HSE06+D3 predicts that As2S3Sb4 (P-3m1) has a computed VBM–CBM gap of 0.47 eV.
HSE06 with spin-orbit coupling predicts that Cu2HgSSiTe3 (Cm) has a computed VBM–CBM gap of 0.68 eV.
HSE06 gives Ca3TlN (Pm-3m) a computed VBM–CBM gap of 0.00 eV.
HSE06 gives Ga3Ge2O14SbSr3 (P321) a computed VBM–CBM gap of 5.05 eV.
HSE06 gives CrF48Ir7Mg8 (R-3) a computed VBM–CBM gap of 0.50 eV.
HSEsol gives Be7Sb16Sn8Zn (I-4) a computed VBM–CBM gap of 0.54 eV.
DD-r2SCANH with spin-orbit coupling predicts that Zn2SnS4 (I-42m) has a computed VBM–CBM gap of 3.28 eV.
HSE06 gives CdCu2GeSeTe3 (Cm) a computed VBM–CBM gap of 0.64 eV.
G0W0 with spin-orbit coupling predicts that N8Nb7O24SbSr16 (Amm2) has a computed VBM–CBM gap of 1.83 eV.
r²SCAN predicts that KLaSe4 (P4/nbm) has a computed VBM–CBM gap of 1.14 eV.
HSE06 predicts that BaMgF4 (barium magnesium tetrafluoride) (Cmc2_1) has a computed VBM–CBM gap of 9.31 eV. In the lab, it shows an optical gap of 9.5 eV (absorption onset from transmission and excitation spectra).
HSE06 predicts that GaNPbSr2 (P2_1/m) has a computed VBM–CBM gap of 0.00 eV.
HSE06 gives AgAsF7 (Pnma) a computed VBM–CBM gap of 2.95 eV.
r2SCAN+rVV10 gives Ge3La (Cmcm) a computed VBM–CBM gap of 0.00 eV.
HSE06 gives InS3Sm (R3c) (remark: 4f levels left out) a computed VBM–CBM gap of 2.56 eV.
HSE06 predicts that NaAl(SO4)2 (C2/m) has a computed VBM–CBM gap of 7.85 eV.